C49 Si2Zr was studied in PET-OMat-S (machine-learned potential), where its volume equals 16.8 Å³/atom. In the lab, it shows a volume of 16.71 Å³/atom (diffraction).
Pt2CoAl (P4/mmm) was studied in GGA-PBEsol, where its net magnetic moment equals 0.44 μB/atom.
Ca2GaGe (#38) was studied in HSE, where its calculated band gap equals 0.00 eV.
Na3Sr3AsSb2 (P-62m) (at 3 GPa) was studied in r²SCAN, where its lowest optical phonon at the zone centre (negative if imaginary) equals 93.67 cm⁻¹, its mean electronic relative permittivity equals 7.675 and its long-wavelength refractive index (mean over directions) equals 2.770.